Task: estimate the PBEsol result for HfNb$_2$TiO$_8$ (Cmm2) (+1.5% uniaxial strain parallel to [001]).
Answer: average volume per atom 11.6 Å3/atom

Q: What does LDA give for PtRu$_6$CuAl$_8$ (Pmmm)?
A: The average volume per atom is 13.1 Å3/atom.

Q: What does SevenNet-l3i5 (machine-learned potential) give for HgSiN$_2$ (Pna2$_1$) (at 2.5 GPa)?
A: The average volume per atom is 12.6 Å3/atom.

Task: estimate the PBE+D3(BJ) result for SbAlSeTe$_2$ (R3m).
Answer: average volume per atom 26.8 Å3/atom

Q: What does PET-OMat-S (machine-learned potential) give for MgCo$_4$S$_6$ (R$\bar{3}$)?
A: The average volume per atom is 14.1 Å3/atom.

Q: What does SevenNet-0+D3(BJ) (machine-learned potential) give for Ca2ScNbO6 (P4/mmm)?
A: The average volume per atom is 13.1 Å3/atom.

Task: estimate the r2SCAN+rVV10 result for ordered In$_{0.5}$Al$_{0.5}$P (R3m) (+2.4% uniaxial strain parallel to [11$\bar{2}$0]).
Answer: average volume per atom 23.1 Å3/atom

Task: estimate the PW91 result for cubic InN.
Answer: average volume per atom 15.9 Å3/atom
In the lab, InN (P63mc) shows a volume of 15.39 Å³/atom (diffraction).

Task: estimate the PBE result for Sc$_2$VCo$_5$B$_2$ (P4/mbm).
Answer: average volume per atom 11.2 Å3/atom

Q: What does PBE give for CaLaInO4 (I4mm)?
A: The average volume per atom is 15.2 Å3/atom.

Q: What does SevenNet-l3i5 (machine-learned potential) give for LiTaO3 (P4/mbm)?
A: The average volume per atom is 11.7 Å3/atom.
Experimentally, LiTaO3 (R3c) has a volume of 10.56 Å³/atom (diffraction).

Q: What does Buckingham (force field) give for alpha-PbO2-type TiO$_2$?
A: The average volume per atom is 10.0 Å3/atom.
Measurements on TiO2 (P42/mnm) find a volume of 10.40 Å³/atom (diffraction).